formula, symmetry, case, theory, result, observed
D019 WCo3, P6_3/mmc, "zinc substituting for tungsten (Zn_W), 25% Zn-doped", PBEsol+SOC, N(E) within ~0.4 eV of EF 1.161 states/eV per atom; total spin moment ms of the cell 7.336 μ_B; largest local magnetic moment (spin contribution) 0.912 μ_B; maximum absolute local orbital moment 0.061 μ_B, -
Mo2HfTaC2N2, C2/m, -, DFT-HSE06, N(E) within ~0.4 eV of EF 0.341 states/eV per atom, -
Pd7PtSn, Fmm2, -, optPBE-vdW, N(E) within ~0.4 eV of EF 1.082 states/eV per atom; enthalpy of mixing ΔH_mix from the I4/mmm end members Pd8Sn and Pt8Sn -1.907 meV atom⁻¹, -
TiNb3S6, P6_322, "nitrogen substituting for sulfur (N_S), 1 out of 24", DFT-r2SCAN, N(E) within ~0.4 eV of EF 0.210 states/eV per atom; spin polarization near the Fermi level 48.47 %; total spin moment ms of the cell 3.055 μ_B; largest local magnetic moment (spin contribution) 0.835 μ_B, -
L10 FePt, P4/mmm, -, DFT-r2SCAN, N(E) within ~0.4 eV of EF 0.617 states/eV per atom; spin polarization near the Fermi level -54.79 %; largest local magnetic moment (spin contribution) 3.234 μ_B, "ordered moment 2.8 μB (for Fe, by neutron diffraction, on a bulk sample)"
Zr6NbRh5, C2/m, -, DFT-HSE06, N(E) within ~0.4 eV of EF 0.571 states/eV per atom, -
HfTi2VSe8, P2/m, -, BEEF-vdW, N(E) within ~0.4 eV of EF 0.426 states/eV per atom; spin polarization near the Fermi level 54.51 %; largest local magnetic moment (spin contribution) 1.326 μ_B, -
Hf3VS8, P2/m, "Ta substituting for Hf (site 1 of 3), 1 in 6", HSE06+D3(BJ), N(E) within ~0.4 eV of EF 0.176 states/eV per atom; spin polarization near the Fermi level 42.15 %; total spin moment ms of the cell 2.431 μ_B; largest local magnetic moment (spin contribution) 1.325 μ_B, -
MgLaPt, P4/nmm, -, TM, N(E) within ~0.4 eV of EF 0.706 states/eV per atom, -
V5Ru6Si, Cmmm, -, optB86b-vdW, N(E) within ~0.4 eV of EF 1.078 states/eV per atom, -
Ir2CuZn, P4mm, "neutral copper vacancy (V_Cu), simulation box of 32 atoms", DFT-r2SCAN, N(E) within ~0.4 eV of EF 0.703 states/eV per atom, -
Nb2PtPd9, P4/mmm, "neutral antisite platinum on the niobium sublattice (Pt_Nb), simulation box of 24 atoms", DFT-PBEsol, N(E) within ~0.4 eV of EF 0.759 states/eV per atom, -
NaGaTe2, C2/m, -, OFR2, N(E) within ~0.4 eV of EF 0.368 states/eV per atom, -
ZrPd5Ag2, I4/mmm, "neutral antisite palladium on the silver sublattice (Pd_Ag), simulation box of 32 atoms", DFT-HSE06, N(E) within ~0.4 eV of EF 0.239 states/eV per atom, -
Heusler TiNi2Sn, -, -, r²SCAN+SOC, N(E) within ~0.4 eV of EF 0.615 states/eV per atom, -
La4GePTe2, P2/m, -, SG4, N(E) within ~0.4 eV of EF 0.345 states/eV per atom, -